DFT results

When Cs3Cd2NbS6 (space group C2/c) is calculated with r2SCAN+rVV10, the volume is 32.7 Å^3/atom.
When Pd3Te4 (space group P-3m1) is calculated with r2SCAN+rVV10, the volume is 22.6 Å^3/atom.
We ran HSE06+D3 on C12H8N4S2 (space group P21/c) and found that its volume is 10.8 Å^3/atom.
We ran r²SCAN on Ca2MgMn2P2O2 (space group I4/mmm) and found that its volume is 15.8 Å^3/atom.
We ran r²SCAN on Lu₂Zn₂O₅ (space group I4₁/a) and found that its volume is 12.9 Å^3/atom.
As measured, VO(PO4) (Pnma) has a volume of 11.87 Å³/atom (diffraction). We ran r²SCAN on VO(PO₄) (space group Cc) and found that its volume is 15.2 Å^3/atom.
We ran HSE06 on Y2VMoO6 (space group P21/c) and found that its volume is 11.6 Å^3/atom.
We ran r²SCAN on InWO₃ (space group C2/c) and found that its volume is 13.7 Å^3/atom.
We ran r2SCAN+U on CuPdO2 (space group Fmmm) and found that its volume is 11.6 Å^3/atom.
When Ag3Sn6As (space group P4/nmm) (no spin) is calculated with r²SCAN, the volume is 25.4 Å^3/atom.
As measured, TbFeO3 (Pnma) has a volume of 11.39 Å³/atom (diffraction). We ran r²SCAN on TbFeO₃ (space group Pnma) and found that its volume is 11.3 Å^3/atom.
When Au₂ScRuO₆ (space group P1̄) is calculated with r²SCAN, the volume is 13.3 Å^3/atom.
In experiments on Co2As2O7 (P-1), the volume is 11.81 Å³/atom (295 K, diffraction). When Co₂As₂O₇ (space group Cc) is calculated with r2SCAN+U, the volume is 12.1 Å^3/atom.
When Ba3Ni3As4 (space group C2/c) is calculated with r²SCAN, the volume is 24.6 Å^3/atom.
When In3C2 (space group Pmmm) is calculated with r²SCAN, the volume is 19.6 Å^3/atom.
When La₃Ag₃Al₂ (space group P2₁/m) is calculated with r²SCAN, the volume is 25.2 Å^3/atom.
When Ba₂MoS₄ (space group Pnma) is calculated with r²SCAN, the volume is 28.1 Å^3/atom.
When Na3CoO4 (space group Pmn21) is calculated with r2SCAN+U, the volume is 14.5 Å^3/atom.
When Ni3GaAs3 (space group Cm) is calculated with r2SCAN+rVV10, the volume is 14.6 Å^3/atom.
We ran r2SCAN+rVV10 on CrZr2AsSe4 (space group C2/m) and found that its volume is 22.8 Å^3/atom.
We ran r²SCAN on Hf₂TiC₃ (space group P3̄m1) and found that its volume is 11.7 Å^3/atom.
When KCaGd₄YO₅Cl₆ (space group P3) is calculated with r²SCAN, the volume is 23.7 Å^3/atom.
When TiSbO₂ (space group C222₁) is calculated with r2SCAN+U+rVV10, the volume is 15.8 Å^3/atom.
When Sc₂SbTe₃ (space group P2₁/m) is calculated with r2SCAN+rVV10, the volume is 30.1 Å^3/atom.
When ScAl4Bi4 (space group P4/mmm) is calculated with r2SCAN+rVV10, the volume is 25.3 Å^3/atom.
When BBi (space group P1̄) is calculated with r2SCAN+rVV10, the volume is 21.8 Å^3/atom.
We ran r²SCAN on Ti₂FeB₆ (space group P6/mmm) and found that its volume is 8.2 Å^3/atom.
We ran r2SCAN+U on CoScZrO5 (space group P-1) and found that its volume is 10.7 Å^3/atom.
When YZr4O3N3I4 (space group Pmm2) is calculated with r2SCAN+rVV10, the volume is 21.8 Å^3/atom.
When Ni₂C (space group Pbcn) is calculated with r²SCAN, the volume is 9.2 Å^3/atom.
When CuTaWO₇ (space group Cc) is calculated with r2SCAN+rVV10, the volume is 11.1 Å^3/atom.
When Fe₂MnGe (space group P4/mmm) is calculated with r²SCAN, the volume is 12.3 Å^3/atom.